Computed values

According to DFT-PBEsol, Pb3SiGe4 in Amm2 has an elastic Debye temperature of 186.0 K.
In the lab, Al2GaN3 (alloy, P63mc) shows a band gap of 4.87 eV (film, optical transmittance and reflectance). According to DFT (LDA), Al2GaN3 in P3m1 (-3% strain applied along the [0001] axis) has a calculated smallest direct gap of 3.304 eV.
According to r²SCAN+rVV10, SnSc2Se4 in R-3m has a formation energy of -1.5 eV/atom.
According to DFT (LDA), CaCl4Ge in C2/m has a volume of 25 Å³/atom.
At the r²SCAN+D3(BJ) level, CdNaO2Rb in C2/m shows a formation energy of -1.3 eV/atom.
According to Stillinger-Weber (force field), Cd2SeTe2Zn in Imm2 has a lowest optical phonon at the zone centre (negative if imaginary) of 65.75 cm⁻¹.
At the DFT-r2SCAN level, As4Ge2HgMg in I-4 shows a hole mass (harmonic mean over directions) of 0.080 m_e and a highest zone-centre vibration of the computed cell of 296.4 cm⁻¹.
When LiCl (Fm-3m) is measured, the optical gap is 8.6 eV (lowest absorption peak). According to DFT-HSE06, wurtzite lithium chloride has a calculated band gap of 7.3 eV.
At the PET-OMAD-S (machine-learned potential) level, IrLiMgSn in F-43m shows a shear modulus (Hill average) of 43.40 GPa, a Young's modulus (Hill average) of 114.3 GPa, an elastic constant C11 of 128.1 GPa, an elastic constant C12 of 92.38 GPa, an elastic constant C44 of 77.54 GPa and a Poisson's ratio (Hill average) of 0.317.
According to r²SCAN+D3(BJ), Cl5N2P in P1 has a mean electronic relative permittivity of 2.432 and a long-wavelength refractive index (mean over directions) of 1.560.
According to HSE12s, Au3CuMg2Y2 in I4mm has a calculated band gap of 0.0 eV.
According to BLYP, CsAgCdTe2 in I-4m2 has a hole mass (harmonic mean over directions) of 0.424 m_e.
According to DFT-r2SCAN, YMn2Sn2 in Fmmm has a calculated band gap of 0.0 eV.
At the DFT-PBEsol level, NaSeO4 in P-1 shows a formation energy of -1.0 eV/atom.
According to DFT (LDA), MgRhY2 in P4/mmm has a density of states within about 0.2 eV of the Fermi level of 0.846 states/eV per atom.
At the DFT-r2SCAN level, Cu2Nb in I4/mmm shows a lattice constant a of 2.718 Å, a lattice constant c of 11.12 Å, a density of 8.897 g/cm³ and a mean distance to the nearest neighbour of 2.567 Å.
At the DFT-r2SCAN level, BeHg2STe2 in P3m1 shows a density of 6.843 g/cm³, a mean distance to the nearest neighbour of 2.550 Å, a lattice constant a of 4.258 Å, a lattice constant c of 10.78 Å and a mean distance from the Be site to its 4 nearest neighbours of 2.481 Å.
At the DFT-r2SCAN level, BaPt3 in R-3m (-3% strain applied along the [11-20] axis) shows a lowest optical phonon at the zone centre (negative if imaginary) of 31.72 cm⁻¹.
According to optB86b-vdW, Ba3In4O9 in R3 (remark: doubtful: it includes the strain energy of another functional's geometry) has a formation energy of -2.2 eV/atom.
At the PET-OMAD-S (machine-learned potential) level, PdAl6Ge2 in P-62m shows an elastic constant C44 of 36.07 GPa, a Poisson's ratio (Hill average) of 0.312, a longitudinal speed of sound in a polycrystal of 5.503 km/s, a transverse speed of sound in a polycrystal of 2.876 km/s and an elastic Debye temperature of 374.9 K.
According to DFT-PBEsol, In2PbRb2Sn in P4mm (under +1.8% shear between [001] and [110]) (remark: doubtful) has a density of states within about 0.2 eV of the Fermi level of 0.199 states/eV per atom.
According to MACE-MPA-0 (machine-learned potential), ordered K0.8Li0.2I in R-3m has a volume of 42 Å³/atom.
According to DFT-PBEsol, AlHNaP in P63mc (under an applied pressure of 2.5 GPa) has a static dielectric constant of 10.
According to DFT-HSE06, quaternary Heusler CoMnNiSn in F-43m (under biaxial strain of +1% in the (001) plane) has a density of states within about 0.2 eV of the Fermi level of 0.169 states/eV per atom, a spin polarisation near the Fermi level of 46.54 %, a largest spin moment on one atom of 4.137 μB, an energy relative to the unstrained cell of 1.406 meV/atom and a mean in-plane stress, positive in tension of 1.699 GPa.